When RhPb2 (I4/mcm) is calculated with PET-OMAD-S (machine-learned potential), the cell volume per atom is 21.6 Å³ per atom. In the lab, it shows a volume of 21.64 Å³/atom (diffraction).
When Ru3InSiGe (I4/mmm) is calculated with DFT-PBEsol, the cell volume per atom is 14.0 Å³ per atom.
We ran PET-OMat-S+D3(BJ) (machine-learned potential) on K2TlVSe4 (I-42m) (under uniaxial strain of -1% in the [001] direction) and found that its cell volume per atom is 29.1 Å³ per atom.
When BaMn2Bi2 (I4/mmm) (at 0.5 GPa) is calculated with HISS, the cell volume per atom is 30.7 Å³ per atom.
We ran r²SCAN+SOC on ZrAg2Ga (I4/mmm) and found that its cell volume per atom is 18.0 Å³ per atom.
When CdHg2ZnS4 (Cm) is calculated with DFT (LDA), the cell volume per atom is 23.0 Å³ per atom.
When D022 TiAl3 is calculated with EAM (force field) (remark: doubtful: it relaxed to a cell whose proportions differ from the given one's by over 8%), the cell volume per atom is 17.1 Å³ per atom.
When PtCu2 (C2/m) is calculated with DFT-HSE06, the cell volume per atom is 13.1 Å³ per atom.
We ran DFT (LDA) on In2SnSe (I-42d) and found that its cell volume per atom is 31.1 Å³ per atom.
When Ta2O5 (Pmmn) (under uniaxial strain of -1.5% in the [010] direction) is calculated with DFT-PBEsol, the cell volume per atom is 13.7 Å³ per atom. Experiment gives unstrained Ta2O5 (Pmmm) a volume of 12.73 Å³/atom (diffraction).
When Cs6OS2 (P-3m1) is calculated with DFT-r2SCAN, the cell volume per atom is 36.7 Å³ per atom.
When Ti2Hf3WC3 (P3m1) is calculated with DFT (LDA), the cell volume per atom is 14.0 Å³ per atom.
We ran r²SCAN+rVV10 on MnCoNi10 (C2/m) and found that its cell volume per atom is 10.6 Å³ per atom.
We ran rVV10 on BaSb2Te4 (R-3m) and found that its cell volume per atom is 36.9 Å³ per atom.
We ran DFT-HSE06 on Nb5MoC3N3 (P3m1) and found that its cell volume per atom is 10.5 Å³ per atom.
We ran DFT-PBEsol on B2PAs (P-4m2) (at 4 GPa) and found that its cell volume per atom is 12.2 Å³ per atom.
When SrAg4P2 (R-3m) is calculated with PET-OMat-S (machine-learned potential), the cell volume per atom is 20.1 Å³ per atom.
We ran SevenNet-l3i5 (machine-learned potential) on AgCuTl2S4 (I-42m) and found that its cell volume per atom is 24.7 Å³ per atom.
We ran DFT (LDA) on HfTi2C (Cmmm) and found that its cell volume per atom is 14.7 Å³ per atom.
When Ag2InGaSSe3 (P1) is calculated with HISS, the cell volume per atom is 25.4 Å³ per atom.
We ran DFT-PBEsol on Sr3PbS4 (P4/mmm) and found that its cell volume per atom is 26.4 Å³ per atom.
When NbWSSe3 (P3m1) is calculated with GFN1-xTB (tight binding), the cell volume per atom is 17.8 Å³ per atom.
We ran CHGNet 0.3.0 (machine-learned potential) on BaSrCa2O2Te2 (P3m1) (biaxial ε_∥ = +2.4%, (0001) plane) and found that its cell volume per atom is 30.5 Å³ per atom.
When YFCl2 (P63/mmc) is calculated with PET-MAD-S 1.6+D3(BJ) (machine-learned potential), the cell volume per atom is 21.4 Å³ per atom.
We ran LDA+U on Mg4ZnS3Se2 (R3m) (-0.5% biaxial strain in the (0001) plane) and found that its cell volume per atom is 22.3 Å³ per atom.
We ran optB88-vdW on PtAgCu2 (Cmmm) and found that its cell volume per atom is 14.5 Å³ per atom.
We ran DFT-PBEsol on TiO2 (C2/m) and found that its cell volume per atom is 11.6 Å³ per atom. In experiments on TiO2 (P42/mnm), the volume is 10.38 Å³/atom (diffraction).
We ran DFT-HSE06 on YZn3P3 (P63/mmc) and found that its cell volume per atom is 19.6 Å³ per atom.
When Sn2TiSe4S2 (C2/m) is calculated with r²SCAN+D3(BJ), the cell volume per atom is 24.1 Å³ per atom.
When Sc3AlN4 (I4/mmm) (biaxial ε_∥ = -1%, (001) plane) is calculated with SevenNet-l3i5 (machine-learned potential), the cell volume per atom is 10.7 Å³ per atom.
When Sr2ZnO2Cl2 (C2/m) is calculated with DFT-PBEsol, the cell volume per atom is 19.8 Å³ per atom.
We ran DFT-r2SCAN on LiCuZnSnS2Se2 (P1) and found that its cell volume per atom is 22.0 Å³ per atom.